Calculations on Sc5Pb3 (P63/mcm) with r2SCAN meta-GGA yield a V/N of 24.2 Å^3/atom. As measured, it has a volume of 23.90 Å³/atom (diffraction).
With r2SCAN+rVV10, we obtain for CaSr3N2I2 (Cm) an E above hull of 10 meV atom⁻¹, an energy of cohesion of 3.93 eV atom⁻¹, a ρ_calc of 4.75 g/cm³ and an energy of formation including the spin-orbit interaction of -1.351 eV atom⁻¹.
With r2SCAN shifted to the HSE06 gap, we obtain for Zn2InTeO6 (C2/c) a refractive index at 589 nm in a direction 28° from the a axis of 1.24, a b-axis refractive index at 589 nm of 1.75 and a refractive index at 37° from [001] at a wavelength of 589 nm of 2.05.
Calculations on MnAu2F8 (P-1) with r2SCAN+U+rVV10 yield a minimum Mn–F interatomic distance of 1.78 Å and a minimum Au–F interatomic distance of 2.00 Å.
Calculations on CuCoLa2 (P4/mmm) with r2SCAN meta-GGA yield a number of 3d electrons per copper atom in filled states of 9.7 and an EF-referenced center of mass of the occupied Cu 3d partial DOS of -3.08 eV.
Calculations on K2TlRhBr6 (R-3) with r2SCAN+rVV10 yield an occupied Rh 4d band center relative to the valence band maximum of -1.86 eV, a number of 4p electrons per bromine atom in filled states of 5.4 and an occupied Br 4p band center relative to the valence band maximum of -2.05 eV.
Calculations on NiBiAgF6 (P-31c) with r2SCAN+U yield an unsigned on-site spin magnetic moment (Ni, w/ SOC) of 1.74 Bohr magnetons.
With r2SCAN+rVV10, we obtain for AgCeNaSe3 (P2_1/m) a number of 4d electrons per silver atom in filled states of 9.8, an occupied Ag 4d band center relative to the valence band maximum of -4.09 eV, a number of 5d electrons per cerium atom in filled states of 2.2, a number of 4f electrons per cerium atom in filled states of 1.0, an occupied Ce 4f band center relative to the valence band maximum of -1.23 eV and a number of 4p electrons per selenium atom in filled states of 4.6.
Calculations on Sn4IrNi2 (R-3m) with r2SCAN meta-GGA yield a number of 5d electrons per iridium atom in filled states of 8.2, an EF-referenced center of mass of the occupied Ir 5d partial DOS of -2.61 eV, a number of 3d electrons per nickel atom in filled states of 8.9, an EF-referenced center of mass of the occupied Ni 3d partial DOS of -2.00 eV, a number of 5s electrons per tin atom in filled states of 1.5 and an EF-referenced center of mass of the occupied Sn 5s partial DOS of -7.57 eV.
With r2SCAN meta-GGA, we obtain for Ti2CTe (P6_3/mmc) a mean Bader basin volume V_Bader of Ti of 9.6 Å3, a mean Bader basin volume V_Bader of C of 14.8 Å3 and a mean Bader basin volume V_Bader of Te of 26.4 Å3.
With r2SCAN+rVV10, we obtain for YPSe3S (P-1) a minimum P–S interatomic distance of 2.07 Å, a minimum P–Se interatomic distance of 2.16 Å and a minimum Y–Se interatomic distance of 2.84 Å.
Calculations on PdTlPS4 (I4/mcm) with r2SCAN+rVV10 yield an energy separation between the two highest valence bands of 0.19 eV.
With r2SCAN meta-GGA, we obtain for Hf5CuPb3 (P63/mcm) a Fermi-level DOS projected onto Hf 5d orbitals (per eV per Hf atom) of 1.03, a Fermi-level DOS projected onto Cu 3d orbitals (per eV per Cu atom) of 0.11, a Fermi-level DOS projected onto Pb 6s orbitals (per eV per Pb atom) of 0.013 and a Fermi-level DOS projected onto Pb 6p orbitals (per eV per Pb atom) of 0.11.
With r2SCAN+U, we obtain for Ni2HgF6 (P-31m) a largest sphere-integrated spin magnetic moment of 1.75 Bohr magnetons.
Calculations on SnPbK2Cl6 (R3) with r2SCAN+rVV10 yield a me* (∥ ab) of 1.4 mₑ and an electron mass parallel to the c-axis of 1.4 mₑ.
With r2SCAN meta-GGA, we obtain for BaNi2P3 (Cmcm) a magnitude of the Ni quadrupole coupling constant of 22.6 MHz and a Ni NQR frequency ν_NQR (highest line) of 11.8 MHz.
With r2SCAN meta-GGA, we obtain for Pu2Mo3Si4 (P21/c) a number of 3p electrons per silicon atom in filled states of 2.5 and an EF-referenced center of mass of the occupied Si 3p partial DOS of -3.39 eV.
Calculations on Rh3La3Si2 (Pnma) with r2SCAN meta-GGA yield a minimum Rh–Si interatomic distance of 2.40 Å and a minimum La–Rh interatomic distance of 2.79 Å.
Calculations on NiMn2Te4 (C2/m) with r2SCAN meta-GGA yield a V/N of 23.7 Å^3/atom.
With r2SCAN meta-GGA, we obtain for RhSc2Y (Cmcm) an average net Bader charge per Y atom of 1.13 e, an average net Bader charge per Sc atom of 0.90 e and an average net Bader charge per Rh atom of -2.93 e.
Calculations on ZnMn2C (R-3m) with r2SCAN meta-GGA yield a minimum Mn–C interatomic distance of 1.97 Å and a minimum Mn–Zn interatomic distance of 2.68 Å.
Calculations on Ru2Si3 (ruthenium sesquisilicide) (Pbcn) with r2SCAN meta-GGA yield a mean Bader basin volume V_Bader of Ru of 16.8 Å3 and a mean Bader basin volume V_Bader of Si of 11.6 Å3.
Calculations on Ba3Mn3N5 (P-1) with r2SCAN meta-GGA yield a stiffness matrix element C45 of 4.5 GPa, a stiffness matrix element C46 of -6.6 GPa and a stiffness matrix element C56 of -0.4 GPa.
With r2SCAN meta-GGA, we obtain for Sc4Ni3C5 (C2/m) a worst-axis resistivity scaling figure of merit ρ0 × λ of 44.0 ×10⁻¹⁶ Ω m².